Calculated properties

Q: What does LDA give for Co$_{2}$PtIrSi$_{4}$ in No. 6?
A: The DOS near E$_{F}$ (about ±0.2 eV) is 0.282 states/eV per atom.

Q: What does SevenNet-l3i5 (machine-learned potential) give for CsAgO in No. 139 (started as I4/m)?
A: The volume is 29 Å³ per atom.
Measurements on CsAgO (I4/mmm) find a volume of 26.96 Å³/atom (diffraction).